Crystal & Symmetry & Theory & Cell volume per atom [A^3/atom] & measured \\
\hline
C₃GePb₄ & P-43m & GGA-PBE & 22.3 & - \\
dolomite-type B₂BaO₆Ti & R-3 & MACE-MPA-0 (machine-learned potential) & 12.4 & volume 11.92 Å³/atom (diffraction) \\